Computed values

According to r2SCAN, GaBP2 in P-4m2 (-0.5% uniaxial strain along [001]) has a computed electronic band gap of 0.7 eV.

According to HSE06, Ga3As2Sb in Cmc2_1 has a computed min. direct gap of 0.850 eV.

At the HSE06 level, V2WRh in P4/mmm (remark: without LO-TO splitting) shows a highest phonon wavenumber at q = 0 (without LO–TO splitting) of 271 cm^-1.

At the PBEsol level, Hg3SeTe2 in I-4m2 shows a volume of 33 Å^3/atom.

At the r2SCAN+rVV10 level, HgCN2 in P2_1/c (-1.5% biaxial strain in the (010) plane) (remark: without LO-TO splitting) shows a highest phonon wavenumber at q = 0 (without LO–TO splitting) of 2099 cm^-1.

At the PET-OMat-S (machine-learned potential) level, Pb4Zn2SeTe5 in P3m1 (remark: without LO-TO splitting) shows a highest phonon wavenumber at q = 0 (without LO–TO splitting) of 141 cm^-1.

At the r2SCAN level, InAl2PAs2 in Immm shows a volume of 19 Å^3/atom.

At the GAM level, Li2MgGeSe4 in I-4 shows a CBM effective mass of 0.68 m_0.

According to r2SCAN+rVV10, BaZnGa3 in I-4m2 has a D(E) averaged from about 0.2 eV below to about 0.2 eV above EF of 0.328 states/eV per atom.

According to r2SCAN+D3(BJ), RhPt in I4_1/amd has a volume of 14 Å^3/atom.

According to r2SCAN, ordered K0.25Rb0.25Li0.5I in Amm2 has a direction-averaged optical dielectric constant of 2.919 and a long-wavelength refractive index n∞ averaged over polarisation directions of 1.709.

At the HSE06 level, IrNiSi4 in R-3m (remark: without LO-TO splitting) shows a highest phonon wavenumber at q = 0 (without LO–TO splitting) of 394 cm^-1.

At the HSE06 level, HfTiNbGe in P4mm (on the lattice of HfTiNbSn) shows a computed electronic band gap of 0.0 eV.

At the MN15 level, ordered K0.25Rb0.75SrBi in I4mm shows a computed min. direct gap of 1.966 eV.

According to optPBE-vdW, CuCrO2 in Cmcm (-3% uniaxial strain along [100]) has a volume of 11 Å^3/atom. As measured, unstrained CuCrO2 (R-3m) has a volume of 10.91 Å³/atom (diffraction).

At the PBEsol level, CdSb2 in P4_32_12 (remark: doubtful) shows a long-wavelength refractive index n∞ averaged over polarisation directions of 3.841.